DFT results

NbTi (I4/mmm, no. 139); DFT-r2SCAN; atomic volume: 17.5 A^3/atom
chalcopyrite AgInS2 (I-42d), Rh substituting for Ag, 12.5% Rh; DFT-HSE06; calculated largest energy gap near the Fermi level: 0.885 eV; calculated highest occupied to lowest unoccupied eigenvalue gap: 0.000 eV; net magnetic moment of the simulation cell (spin only): 2 Bohr magnetons; maximum spin magnetic moment on a single atom: 1.444 Bohr magnetons [experimental value: undoped AgInS2 (I-42d): band gap = 1.87 eV (300 K)]